V5O11 [P-1] by r²SCAN+U -> mean atomic volume 12.7 Å3/atom
BeSbF5 [P-1] by r²SCAN+rVV10 -> mean atomic volume 13.2 Å3/atom
Co2FeS6 [Pnnm] by PBE -> mean atomic volume 14.1 Å3/atom
lead tetrafluoride [P6222] by r2SCAN -> mean atomic volume 12.9 Å3/atom [observed: PbF4 (I4/mmm): volume = 14.48 Å³/atom (diffraction)]
Bi3Te3BrCl2 [P63cm] by r²SCAN+rVV10 -> mean atomic volume 33.9 Å3/atom
CsAuSe [Cmcm] by r²SCAN+rVV10 -> mean atomic volume 34.8 Å3/atom [observed: volume = 35.34 Å³/atom (diffraction)]
MnFeCoRh [F-43m] by r2SCAN -> mean atomic volume 12.8 Å3/atom
Ba3BiN [P63/mmc] by r²SCAN+rVV10 -> mean atomic volume 33.5 Å3/atom
elpasolite Cs2KTbF6 by PBE -> mean atomic volume 22.4 Å3/atom
LiCu2SbS4 [I-42m] by HSE06 -> mean atomic volume 20.4 Å3/atom
CaMnAs [P4/nmm] by r2SCAN -> mean atomic volume 20.9 Å3/atom
TlPdF3 [Pm-3m] by r2SCAN -> mean atomic volume 15.9 Å3/atom
K3PdO2 [C2/m] by r2SCAN -> mean atomic volume 21.8 Å3/atom
FeBe4Si [F-43m] by PBE -> mean atomic volume 8.3 Å3/atom
NiPtTe [Pnma] by r2SCAN -> mean atomic volume 16.6 Å3/atom
Na5Ni3F18 [C2] by HSE06 -> mean atomic volume 13.8 Å3/atom
ThFe2Ni3 [P6/mmm] by r2SCAN -> mean atomic volume 14.5 Å3/atom
Li2MgBr4 [I-42m] by r²SCAN+rVV10 -> mean atomic volume 27.5 Å3/atom
Mg3Cd4TeS6 [R3] by r²SCAN+rVV10 -> mean atomic volume 25.0 Å3/atom
zirconium tetrachloride [P2/c] by r²SCAN+D4 -> mean atomic volume 28.3 Å3/atom [observed: volume = 27.82 Å³/atom (diffraction)]
Eu2Ga3Ge [P6/mmm] by r2SCAN -> mean atomic volume 23.4 Å3/atom
LiAuSe4 [P21/m] by r²SCAN+rVV10 -> mean atomic volume 23.2 Å3/atom
Be2Sb2O7 [P-1] by r2SCAN -> mean atomic volume 10.2 Å3/atom
Cs2NaInSb2 [Ibam] by PBE -> mean atomic volume 40.8 Å3/atom